Computed values

crystal & space group & case & method & remark & result & measured \\
\hline
fluorite-type Sn₂Pt & #225 & (110) facet, 6.8 Å film & LDA & - & density of states N(E) averaged over approximately E_F ± 0.2 eV 0.639 states/eV per atom & - \\
SrPt3Ga4 & P4/mmm & - & PBEsol & - & enthalpy of formation -0.7 eV atom⁻¹ & - \\
CuNi & #194 & - & LDA & - & density of states N(E) averaged over approximately E_F ± 0.2 eV 0.890 states/eV per atom; Fermi velocity averaged over the Fermi surface 3.210 10⁵ m/s & - \\
Ti₃Ba₂Se₈ & #12 & - & sX-LDA & - & calculated direct band gap 1.046 eV & - \\
rhombohedral NaN₃ & - & (101̄0) facet, 10.5 Å film & PBEsol & - & calculated bandgap energy 1.7 eV & - \\
Co₄Fe₃Ge₂ & #164 & - & PBEsol+DMFT & - & largest paramagnetic-state d-shell local moment at long times 2.556 Bohr magnetons; largest instantaneous d-shell magnetic moment 2.750 Bohr magnetons & - \\
CaAsSe₃ & #1 & Cl at the Se position (ClSe) (site 4 of 6), 1 in 18 & r2SCAN & doubtful: the cell, or its vacuum, may be too small for this result & mean distance between the dopant and its 6 nearest neighbours 3.147 Å & - \\
GaSe & P-6m2 & Mg substituting for Se (site 2 of 2), 1 in 16 & rVV10 & doubtful & substitutional energy 2.1 eV & - \\
ordered Sn₀.₄₃₇₅Ge₀.₅₆₂₅ & #156 & neutral Ge-site vacancy (VGe) (site 2 of 9), 48-atom cell & PBEsol & doubtful: the moment doesn't fit the electron count, so bands are partly filled on this k-mesh & net spin magnetization integrated over the cell 0.570 Bohr magnetons; largest single-site spin moment (m_max) 0.049 Bohr magnetons & - \\
ordered Ga₀.₈₇₅Al₀.₁₂₅As₀.₈₇₅Sb₀.₁₂₅ & #160 & neutral antisite Ga on the As sublattice (GaAs) (site 5 of 7), 48-atom cell & r2SCAN & doubtful: the moment doesn't fit the electron count, so bands are partly filled on this k-mesh & net spin magnetization integrated over the cell 0.750 Bohr magnetons; largest single-site spin moment (m_max) 0.090 Bohr magnetons & - \\
Mg6ZnGa & Amm2 & neutral Zn vacancy, 32-atom cell & HSE06 & - & density of states N(E) averaged over approximately E_F ± 0.4 eV 0.323 states/eV per atom & - \\
CoZrBC & #129 & (100) facet, 6.7 Å film & PBEsol & - & calculated bandgap energy 0.0 eV & - \\
Mn2Cr3GaS8 & R-3m & Fe substituting for Mn, 1 in 4 & r2SCAN+rVV10 & - & substitutional energy 1.4 eV & - \\
MnSnAgTe₃ & - & film, in (001) orientation,, about 9 Å thick (on the ordered crystal's own axes) & LDA & - & work function φ 5.0 eV & - \\
ordered Sr₀.₅Ca₀.₅MgAg₂ & #25 & - & PBEsol & - & V/N 23 Å³/atom & - \\
MgZr2Al & P4/mmm & neutral Al-on-Mg antisite, 36-atom cell & r2SCAN+rVV10 & - & density of states N(E) averaged over approximately E_F ± 0.4 eV 0.704 states/eV per atom & - \\
Y2CI2 & R-3m & sheet, 1 layer & HSEsol & - & ionisation energy 5.7 eV & - \\
W₃TaS₂Se₆ & #187 & P at the Se position (PSe) (site 1 of 3), 1 in 18 & SCAN+rVV10 & - & density of states N(E) averaged over approximately E_F ± 0.4 eV 0.170 states/eV per atom & - \\
RuPtO4 & P21/c & neutral O vacancy (next to 2 Pt and 1 Ru), 24-atom cell & r2SCAN & - & density of states N(E) averaged over approximately E_F ± 0.4 eV 0.488 states/eV per atom & - \\
ordered Si₀.₅Sn₀.₅ & #164 & (101̄0) facet, 7.3 Å film, hydrogen-capped & SevenNet-l3i5 (machine-learned potential) & - & surface energy referenced to the bulk and molecular H₂ 0.459 J/m^2 & - \\
CuFrO₂ & #63 & (100) facet, 5.5 Å film & r2SCAN & - & CBM depth below vacuum 1.7 eV & - \\
TlScGeCl₆ & #149 & (112̄0) facet, 10.0 Å film & PET-OMat-S (machine-learned potential) & - & surface energy per unit area 0.1 J/m^2 & - \\
MoVO₅ & #85 & F at the O position (F(O)) (1-fold site), 5% F & AK13 & - & net spin magnetization integrated over the cell 5 Bohr magnetons; largest single-site spin moment (m_max) 1.859 Bohr magnetons & - \\
PtZrSnSTe₄Se & #8 & - & r2SCAN & - & V/N 29 Å³/atom & - \\
AlB2-type YB₂ & - & - & PET-OMat-S (machine-learned potential) & - & V/N 12 Å³/atom & volume 12.12 Å³/atom (diffraction) \\
LaZr8 & I4/mmm & neutral He interstitial, 27-atom cell, Zr-rich & r2SCAN & - & defect formation energy 2.4 eV & - \\
AsP₂S₆ & #162 & - & r2SCAN+rVV10 & - & enthalpy of formation -0.1 eV atom⁻¹ & - \\
PbGe₃O₈ & #3 & - & r2SCAN & - & θ_D from the mean sound velocity 556.0 K & - \\
ordered Mg₀.₅Cd₀.₅Se₀.₇₅Te₀.₂₅ & #160 & (112̄0) facet, 6.5 Å film & r2SCAN+D3(BJ)-ATM & - & calculated bandgap energy 2.3 eV & - \\
Cu₁₁Sb₃ & #6 & neutral Cu-site vacancy (VCu) (site 2 of 11), 28-atom cell & r2SCAN+SOC & - & density of states N(E) averaged over approximately E_F ± 0.4 eV 0.260 states/eV per atom & - \\
NiMoNb₃Ti & #139 & - & SOGGA & - & V/N 16 Å³/atom & - \\
ordered In₀.₂₅Ga₀.₇₅As₀.₂₅Sb₀.₇₅ & #6 & P at the Sb position (PSb) (site 2 of 3), 1 in 12 & PBEsol & - & substitutional energy -0.6 eV & - \\